First-principles data

In the lab, MnAlGe (P4/nmm) shows an ordered moment of 1.4 μB (powder, for Mn, neutron diffraction). Calculations on Cu2Sb-type MnAlGe (P4/nmm) with PBEsol yield a N(E) within ~0.4 eV of EF of 0.566 states/eV per atom, a spin polarization ratio near the Fermi energy of -39.47 % and a largest single-site spin moment (m_max) of 1.803 μ_B.

Calculations on Mg4IrPdGe2 (magnesium iridium palladium germanide) (P-6m2) with LDA yield a N(E) within ~0.4 eV of EF of 0.193 states/eV per atom.